| formula | space group | case | theory | remark | result | experimental value |
|---|---|---|---|---|---|---|
| Ge₃Pb | P4̄m2 | - | PET-OMat-S (machine-learned potential) | - | second-order elastic constant C44 31.30 GPa; Hill-averaged Poisson ratio 0.285; isotropic aggregate VP 3.539 km/s; speed of sound (shear waves, polycrystal) 1.939 km/s; Debye temperature from elastic constants 210.6 K | - |
| BiGaMg₂O₆ | R3 | - | vdW-DF2 | - | cell volume per atom 11.9 Å^3/atom | - |
| MgSc₂Te₄ | Ama2 | - | r2SCAN meta-GGA | - | speed of sound (shear waves, polycrystal) 1.367 km/s; Debye temperature from elastic constants 136.6 K | - |
| Ag₁₆CoRu | C2/m | - | r2SCAN meta-GGA | - | density of states N(E) averaged over approximately EF ± 0.4 eV 0.351 states/eV per atom; spin polarisation of the electronic states near the Fermi level -23.45 %; highest spin magnetic moment among all atomic sites 1.967 μ_B | - |
| P2S2Se | R-3m | - | r²SCAN+D3(BJ) | - | conduction-band effective mass 0.16 m₀ | - |
| SrAuAs | P-6m2 | at 1 GPa | vdW-DF3-opt2 | - | density of states N(E) averaged over approximately EF ± 0.2 eV 0.143 states/eV per atom | - |
| Mn₃NbTi₂ | P4/mmm | uniaxial strain ε = -0.75% along [001] | DFT-LDA | - | cell volume per atom 12.7 Å^3/atom | - |
| SeO2Cl2 | Fdd2 | - | r²SCAN+D3(BJ) | - | theoretical band gap Eg 2.76 eV | - |
| AlTa₄W₅ | P4/mmm | - | PET-OMAD-S (machine-learned potential) | - | Voigt–Reuss–Hill shear modulus 71.79 GPa; VRH Young's modulus 195.0 GPa; second-order elastic constant C11 305.8 GPa; second-order elastic constant C12 199.0 GPa; second-order elastic constant C13 175.2 GPa; second-order elastic constant C33 355.4 GPa | - |
| wurtz-kesterite Cu₂S₄SiZn | - | (001) in-plane biaxial strain of -1.5% | GW (G0W0@r²SCAN) | - | theoretical band gap Eg 2.74 eV | unstrained Cu2S4SiZn (wurtz-stannite, Pmn21): band gap 3.1 eV (indirect, E parallel to c, extrapolated to 0 K) |
| Hg₂MgTe₄Zn | Pmm2 | - | PET-OMAD-S (machine-learned potential) | - | cell volume per atom 32.5 Å^3/atom | - |
| Ag₂FeS₄Sn | Fmm2 | (001) in-plane biaxial strain of +2% | DFT (PBEsol) | doubtful: the gap is so narrow that the bands may be crossed or inverted | theoretical band gap Eg 0.02 eV | - |
| MgNiSc₂ | P4/mmm | - | WC | - | density of states N(E) averaged over approximately EF ± 0.2 eV 0.815 states/eV per atom; mean Fermi speed 3.838 10⁵ m/s | - |
| In₃U | Pm3̄m | - | DFT (PBEsol) | - | theoretical band gap Eg 0.00 eV | band gap 0 eV (a metal, no gap) |
| C15 PuNi2 | Fd-3m | - | DFT (PBEsol) | - | net magnetic moment μ 1.67 μB/atom | - |
| C₈Hf₂Nb₃Ta₃ | P2/m | - | HSE06 hybrid DFT | - | density of states N(E) averaged over approximately EF ± 0.4 eV 0.255 states/eV per atom | - |
| HfV2WO10 | P4 | at 7.5 GPa | DFT (PBEsol) | - | theoretical minimum direct band gap 1.102 eV | - |
| C₈H₆F₃NO | P1̄ | - | B3PW91 | - | theoretical band gap Eg 4.98 eV | - |
| CCl2F3I | Cmce | +1.2% uniaxial strain along [001] | rVV10 | - | hole conductivity effective mass (directional harmonic mean) 1.291 m₀; strain energy per atom 0.149 meV per atom; uniaxial normal stress (compression negative) 0.204 GPa | - |
| Al₅Co₂Ta | I4/mmm | - | HSE06 hybrid DFT | - | formation energy per atom -0.41 eV/atom | - |
| VFe4AlSi2 | R-3m | R-3m order with 100% unlike pairs | r2SCAN meta-GGA | - | cell volume per atom 10.7 Å^3/atom | - |
| Ta₂V₃W | R3̄m | (112̄0) in-plane biaxial strain of -2% | DFT (PBEsol) | - | cell volume per atom 14.9 Å^3/atom | - |
| MnNiPtRh | Pmmm | - | DFT (PBEsol) | - | cell volume per atom 12.9 Å^3/atom | - |
| Zn₇Zr₆ | R3̄m | - | r2SCAN meta-GGA | doubtful: two programs disagree under PBEsol | c 28.61 Å | - |